DD-r2SCANH gives IBr3 (P-1) (pressurized to 4 GPa) a calculated smallest direct gap of 1.758 eV.
r2SCAN gives Ba2In2O5 (Ima2) (+1% biaxial strain in the (001) plane) a mean electron mass of 0.27 m_e.
r2SCAN gives Ti8Ge (I4/mmm) an energy of formation of -0.17 eV/atom.
r2SCAN gives Ca2K3F7 (I4/mmm) a calculated band gap of 6.82 eV.
SevenNet-l3i5 (machine-learned potential) gives Pt2NiRh21 (Immm) an energy of formation of 0.01 eV/atom.
revM06 predicts that stannite copper zinc germanium sulfide has a calculated band gap of 3.36 eV. Experiment gives it a band gap of 2.25 eV (stannite, 300 K, direct).
PBEsol gives Cu2PbO3 (Cmmm) a bulk modulus of 107 GPa.
HSE06 gives YGa3 (Pm-3m) a volume of 19.4 Å³/atom.
MS-PBEl gives GaVO4 (gallium vanadate) (I4_1/amd) an onset of strong absorption (10 per μm) of 3.727 eV, a reflectance at 589 nm of 16.70 %, a refractive index at 589 nm of 2.382, an extinction coefficient at 589 nm of 0.000, a refractive index at 193 nm of 1.503 and an extinction coefficient at 193 nm of 1.187.
LDA gives C4H5NO4S (P-1) a calculated band gap of 3.41 eV.
LDA gives U2PdC2 (I4/mmm) an elastic constant C13 of 133.4 GPa, an elastic constant C33 of 287.7 GPa, an elastic constant C44 of 44.61 GPa, a largest spin moment on one atom of 0.825 μB, a Poisson's ratio (Hill average) of 0.388 and a longitudinal speed of sound in a polycrystal of 4.160 km/s.
LDA gives infinite-layer NiLaO2 (+2.4% uniaxial deformation along [001]) a density of states within about 0.2 eV of the Fermi level of 0.325 states/eV per atom, a mean Fermi velocity of 4.751 10⁵ m/s, a spin polarisation near the Fermi level of -9.99 % and a largest spin moment on one atom of 0.123 μB.
BEEF-vdW gives NiPt7 (Fm-3m) (treated as non-magnetic) (remark: doubtful: it includes the strain energy of another functional's geometry) an energy relative to the ferromagnetic start of 96.86 meV per Ni atom.
r2SCAN predicts that Fe3RuTi4 (I4/mmm) (ordered I4/mmm structure with 50% unlike-atom pairs) has a density of states within about 0.4 eV of the Fermi level of 0.304 states/eV per atom and an energy relative to the P4/mmm order of 1.792 meV/atom.
BEEF-vdW predicts that AlNi4Sc2Si3 (P-4m2) has a density of states within about 0.2 eV of the Fermi level of 0.604 states/eV per atom.
r2SCAN gives Fe6GaGe (P-6m2) (-1% biaxial strain in the (0001) plane) a calculated band gap of 0.00 eV.
CHGNet 0.3.0 (machine-learned potential) gives MnFe3Co2Ni2 (Amm2) (at 15 GPa) a volume of 9.9 Å³/atom.
optB88-vdW predicts that M'-type yttrium tantalate has a calculated band gap of 4.16 eV. Measurements on it find an optical gap of 5.1 eV (at an unstated temperature, from absorption and luminescence, on a powder).
LDA gives WTiS2Se2 (P-3m1) a density of states within about 0.2 eV of the Fermi level of 0.334 states/eV per atom.
PBEsol+DMFT gives TiHf2O (Cc) (constrained to the Hf2ZrO lattice) a largest lasting moment of a d shell in the paramagnet of 0.148 μB, a largest instantaneous moment of a d shell of 1.613 μB and a mass enhancement of the quasiparticles of 1.138.
r2SCAN predicts that Sn2RbCsO3 (R-3m) has a calculated smallest direct gap of 1.397 eV.
LDA gives BiInNa2Br6 (R3) (remark: doubtful) a hole mass (harmonic mean over directions) of 2.034 m_e.
PET-OMAD-S (machine-learned potential) predicts that BaPdGa6 (P4/mmm) (+2% biaxial strain in the (001) plane) has an energy relative to the unstrained cell of 5.368 meV/atom and a mean in-plane stress, positive in tension of 2.095 GPa.
HSE06 gives Al3Ga3ScN7 (Cm) (uniaxial ε_[010] = -4.5%, ε⊥ = 0) a calculated smallest direct gap of 4.159 eV.